Computed values

Compound & Space group & Case & Theory & Remark & Result & observed \\
\hline
BeTe (beryllium telluride) & F-43m, cubic & - & DFT (PBE) & - & conduction-band effective mass 0.36 mₑ & - \\
delafossite CuAlO2 & R-3m & at 8 GPa & PET-OMAD-S (machine-learned potential) & - & arithmetic mean of the Voigt and Reuss shear moduli 77.45 GPa; Hill Young's modulus EH 207.0 GPa; C11 337.9 GPa; C12 100.1 GPa; C13 113.3 GPa; C33 650.3 GPa & - \\
Nb2CN & P-6m2, hexagonal & - & r2SCAN meta-GGA & - & ΔHf -1.0 eV per atom & - \\
NaNbS2 & P63/mmc, hexagonal & -1% uniaxial strain parallel to [0001] & DFT (PBEsol) & - & atomic volume 17 Å^3/atom & unstrained NaNbS2 (P63/mmc): volume 17.81 Å³/atom (diffraction) \\
Ti2CuGa & I4/mmm, tetragonal & - & DFT (PBEsol) & - & ΔHf -0.3 eV per atom & - \\
SrHgO2 & R-3m, rhombohedral & biaxially strained by -1.5% in the (0001) plane & DFT-LDA & - & atomic volume 18 Å^3/atom & unstrained SrHgO2 (P3221): volume 20.14 Å³/atom (diffraction) \\
GeS & R3m & - & PET-OMAD-S (machine-learned potential) & - & atomic volume 19 Å^3/atom & GeS (Pnma): volume 20.48 Å³/atom (diffraction) \\
NaHF2 (sodium bifluoride) & R-3m, rhombohedral & - & r2SCAN meta-GGA & doubtful & length of lattice vector a 3.397 Å & a = 3.468, c = 13.76 Å (CsCl2I type, 298 K) \\
Li2PtGa & F-43m & on the lattice of Li2PtAl & DFT (PBEsol) & - & mean distance to the closest neighbouring atom 2.595 Å; ⟨d⟩ from the Ga site to its 8 NNs 2.595 Å & - \\
hcp magnesium & P63/mmc, hexagonal & biaxially strained by +0.5% in the (0001) plane & r2SCAN meta-GGA & - & average DOS within approximately ±0.2 eV of the Fermi level 0.390 states/eV per atom; isotropically averaged Drude plasma energy 7.398 eV; ab-plane unscreened plasma frequency 7.248 eV; free-carrier plasma energy in the c direction 7.688 eV; directionally averaged resistivity–mean free path product 10.45 10⁻¹⁶ Ω m²; in-plane ρ0 × λ (⊥ c) 10.76 10⁻¹⁶ Ω m² & - \\
LaMg2Ge2 & P-3m1, trigonal & - & MACE-MPA-0 (machine-learned potential) & - & C44 23.51 GPa; VRH Poisson's ratio 0.259; isotropic aggregate VP 4.254 km/s; polycrystalline shear wave velocity 2.425 km/s; Debye temperature from elastic constants 272.9 K & - \\
alpha-quartz germanium dioxide & P3221, trigonal & - & r²SCANh & - & calculated E_gap 5.0 eV & band gap 6.6 eV (hexagonal, quartz type) \\
Mg3NF3 & Pm-3m, cubic & biaxially strained by +2.4% in the (111) plane & HSE06@PBE & - & calculated E_gap 4.8 eV & - \\
BAlSb2 & R3m, rhombohedral & - & DFT (PBEsol) & without LO-TO splitting & highest phonon wavenumber at q = 0 (without LO–TO splitting) 548 cm⁻¹ & - \\
NaI (sodium iodide) & Fm-3m, cubic & - & PET-OMAD-S (machine-learned potential) & - & atomic volume 33 Å^3/atom & volume 33.90 Å³/atom (diffraction) \\
hexagonal zinc telluride & P63mc, hexagonal & under 4.5 GPa pressure & DFT (PBEsol) & doubtful: the result may have an error that comes from the set-up or the analysis & conduction-band effective mass 0.13 mₑ & ZnTe (F-43m) at ambient pressure: electron mass 0.13 m_e \\
antifluorite lithium selenide & - & under 8 GPa pressure & DFT (PBEsol) & - & atomic volume 15 Å^3/atom & Li2Se (Fm-3m) at ambient pressure: volume 18.05 Å³/atom (diffraction) \\
ScInN2 & P3m1 & -2% biaxial strain in the (0001) plane & DFT (PBE) & - & atomic volume 15 Å^3/atom & - \\
Ca2ZnN2 & I4/mmm, tetragonal & under 4 GPa pressure & DFT (PBEsol) & - & ΔV/V0 -4.110 % & - \\
TiRuCN & P3m1, trigonal & - & r2SCAN meta-GGA & - & ΔHf -0.3 eV per atom & - \\
Ni2TlS2 & I4/mmm, tetragonal & - & DFT (PBE) & - & calculated E_gap 0.0 eV & band gap 0 eV (a metal, no gap) \\
TiTaVAl5 & P4/mmm & - & DFT (PBEsol) & - & atomic volume 15 Å^3/atom & - \\
B2 AuZn & Pm-3m, cubic & +0.5% uniaxial strain parallel to [111] & MACE-MPA-0 (machine-learned potential) & without LO-TO splitting & highest phonon wavenumber at q = 0 (without LO–TO splitting) 126 cm⁻¹ & - \\
NaSbF6 (sodium hexafluoroantimonate) & Fm-3m, cubic & under 5 GPa pressure & r2SCAN meta-GGA & - & calculated E_gap 6.4 eV & - \\